DFT results

| Compound | Symmetry | Method | Result | expt. |
|---|---|---|---|---|
| WPb₂ | P6₂22, hexagonal | PBE | density of states within about 0.2 eV of the Fermi energy 0.699 states/eV per atom | - |
| trigonal platinum dibismuthide | P31m, trigonal | PET-OMat-S (machine-learned potential) | mean atomic volume 27.4 Å^3/atom | PtBi2 (Pa-3): volume = 25.09 Å³/atom (diffraction) |